Calculated properties

compound, symmetry, system, method, remark, result, measured
NiRh2Ge3 (nickel rhodium germanide), P-3m1, -, SCAN, -, "near-Fermi-level density of states (DOS, window half-width ≈ 0.2 eV) 0.480 states/eV per atom", -
Ge3Se2S, Amm2, "+1.6% biaxial strain in the (001) plane, other dimensions held", HSE, -, "near-Fermi-level density of states (DOS, window half-width ≈ 0.2 eV) 0.038 states/eV per atom", -
kotulskite (PdTe), P6_3/mmc, +1.12% shear strain between [0001] and [1-100], r²SCAN, -, "near-Fermi-level density of states (DOS, window half-width ≈ 0.2 eV) 0.503 states/eV per atom; mean carrier speed at the Fermi energy 5.904 10⁵ m/s; E_strained − E_unstrained 0.143 meV per atom; shear stress τ 0.185 GPa", -
Heusler TiCo2Al, Fm-3m, +3% uniaxial strain along [001], r²SCAN, -, "near-Fermi-level density of states (DOS, window half-width ≈ 0.2 eV) 0.308 states/eV per atom; mean carrier speed at the Fermi energy 4.205 10⁵ m/s; spin polarisation near the Fermi level 98.34 %; largest atomic spin magnetic moment 0.827 μB; E_strained − E_unstrained 7.583 meV per atom; uniaxial stress σ (positive in tension) 6.344 GPa", unstrained TiCo2Al (Fm-3m): ordered moment = 0.35 μB (for Co)
A15 Nb3Al, -, at 3 GPa, WC, -, "near-Fermi-level density of states (DOS, window half-width ≈ 0.2 eV) 1.511 states/eV per atom", -
Ba2MnTeO6, P4/mmm, -, r²SCAN+rVV10, -, "near-Fermi-level density of states (DOS, window half-width ≈ 0.2 eV) 0.096 states/eV per atom; spin polarisation near the Fermi level 36.19 %; largest atomic spin magnetic moment 3.665 μB", "Ba2MnTeO6 (Fm-3m): ordered moment = 4.34 μB (for Mn, 2.1 K, neutron powder diffraction)"
intermetallic Ir3Pd, Pmmn, on the lattice of Co3Pd, GGA-PBEsol, -, "near-Fermi-level density of states (DOS, window half-width ≈ 0.2 eV) 1.081 states/eV per atom; Voigt–Reuss–Hill shear modulus 260.9 GPa; modulus of elasticity (Hill average) 709.5 GPa; polycrystalline Poisson's ratio ν (Hill average) 0.360; longitudinal sound velocity v_l (polycrystalline) 6.973 km s⁻¹; transverse wave speed c_T in a polycrystalline solid 3.262 km s⁻¹", -
ε1-Cu3Ge, -, -2% uniaxial strain along [100], r²SCAN, -, "near-Fermi-level density of states (DOS, window half-width ≈ 0.2 eV) 0.265 states/eV per atom; E_strained − E_unstrained 2.653 meV per atom; uniaxial stress σ (positive in tension) -3.106 GPa", -
intermetallic Fe6CoNi, P-6m2, -, r²SCAN, -, "near-Fermi-level density of states (DOS, window half-width ≈ 0.2 eV) 1.050 states/eV per atom; largest atomic spin magnetic moment 2.778 μB", -
intermetallic CaNi2Al, P4/mmm, -, HSE, -, "near-Fermi-level density of states (DOS, window half-width ≈ 0.2 eV) 0.421 states/eV per atom", -
intermetallic RhSn, Pm-3m, -, WC, -, "near-Fermi-level density of states (DOS, window half-width ≈ 0.2 eV) 0.886 states/eV per atom; mean carrier speed at the Fermi energy 4.242 10⁵ m/s", -
intermetallic Nb6MnMg, Pm-3, -, LAK, doubtful, "near-Fermi-level density of states (DOS, window half-width ≈ 0.2 eV) 0.571 states/eV per atom", -